Simulation summary

[revTPSS] rhodochrosite (manganese carbonate) (R3̄c): Mn spin magnetic moment m_s = 4.20 Bohr magnetons [experiment: ordered moment 5 μB (calcite, for Mn)]
[rev-vdW-DF2] Be₄B (tetraberyllium boride) (P4/nmm): bulk modulus B_0 = 139 GPa [experiment: bulk modulus 132 GPa (ceramic, contains BeO and BeB2 impurities and some porosity)]
[vdW-DF3-opt2] ScRh₃ (Pm3̄m): ΔE_f = -0.63 eV per atom [experiment: formation enthalpy -207 kJ/mol (give or take 0.015, by direct synthesis calorimetry)]
[revPBE] Ag (Fm-3m): c33 = 96.9 GPa, c44 = 36.9 GPa, c66 = 36.9 GPa [experiment: C44 43.7 GPa (single crystal)]
[PBE+D3] baryte (barium sulfate): static dielectric constant κ = 13.0 [experiment: static permittivity 7.3 (barite, powder, commercial mineral filler)]
[optB88-vdW] Na2ZnGe2Se6 (I4/mcm): average volume per atom = 26.3 Å3/atom [experiment: volume 25.62 Å³/atom (293 K, diffraction)]
[r2SCAN+rVV10, corrected for spin-orbit coupling] Bi₁₂TiO₂₀ (I23): calculated direct gap E_g^dir = 2.81 eV
[rev-vdW-DF2] In₄Se₃ (tetraindium triselenide) (Pnnm): average volume per atom = 28.2 Å3/atom